Calculated properties

Compound; Space group; System; Theory; V/N [Å³ per atom]; experiment
Pt10CdIn; Cmmm; +0.8% biaxial strain in the (001) plane; PET-MAD-S 1.6 (machine-learned potential); 16.0; -
Pd2AuMg; P42/mmc; +0.5% uniaxial strain along [110]; EAM (force field); 17.0; -
C12H4Br4O2; P21/c; at 6 GPa; r2SCAN+D3(BJ); 11.7; C12H4Br4O2 (P21/c) at ambient pressure: volume 14.55 Å³/atom (100 K, diffraction)
CuVO3; Im-3; -2% biaxial strain in the (001) plane; DFT-r2SCAN; 9.1; -
K2SnI6; P4/mnc; -; DFT-PBEsol; 39.8; -
Hf3TiN2; Amm2; -1% biaxial strain in the (001) plane; DFT-r2SCAN; 14.3; -
ZnTe; P6422; -; DFT-PBEsol; 25.1; ZnTe (F-43m): volume 28.22 Å³/atom (diffraction)
TiCoNiAl; P4222; -; MS-PBEl; 12.4; -
LaCoH5; Immm; at 8 GPa; DFT-PBEsol; 7.8; -
Mo2IrCo2Pt3; Pmm2; -; DFT-HSE06; 14.3; -
SrScNi2Ga2; P-3m1; -; SevenNet-l3i5 (machine-learned potential); 19.4; -
In2Ga3AlAs6; C222; +3% biaxial strain in the (001) plane; DFT-r2SCAN; 25.3; -